rhombohedral CdZnSeTe (R3m)
functional: PET-OMAD-S (machine-learned potential)
elastic constant C44: 16.40 GPa
Poisson's ratio (Hill average): 0.331
longitudinal speed of sound in a polycrystal: 3.549 km/s
transverse speed of sound in a polycrystal: 1.784 km/s
elastic Debye temperature: 195.9 K

NbMo (P21/m)
functional: PBE
calculated band gap: 0.0 eV

beta-cristobalite SiO2 (I-42d)
functional: HSE06@PBE
calculated smallest direct gap: 7.630 eV
lab value: SiO2 (P42/mnm): optical gap 8.75 eV (single crystal, 290 K, optical absorption threshold)

trigonal ZrWN (P3m1)
functional: r2SCAN
energy of formation: -0.7 eV per atom

rock-salt yttrium monoselenide
functional: r2SCAN
electron-phonon coupling constant λ: 1.068
electrons' mean free path at 300 K: 2.569 nm

rutile platinum dioxide
functional: PBEsol
density of states within about 0.2 eV of the Fermi level: 0.510 states/eV per atom

rock-salt strontium telluride (Fm-3m), -1% strain applied along the [001] axis
functional: PBEsol
lowest optical phonon at the zone centre (negative if imaginary): 117.8 cm⁻¹
mean lattice thermal conductivity at 300 K: 9.754 W/(m K)
lattice thermal conductivity across the c axis at 300 K: 9.223 W/(m K)
lattice thermal conductivity along the c axis at 300 K: 10.82 W/(m K)
mean lattice thermal conductivity at 300 K with a single isotope of each element: 10.07 W/(m K)

B2 ZrRu (Pm-3m)
functional: PBEsol
lattice constant a: 3.232 Å
density: 9.460 g/cm³
mean distance to the nearest neighbour: 2.799 Å
lab value: a = 3.25 Å (CsCl type)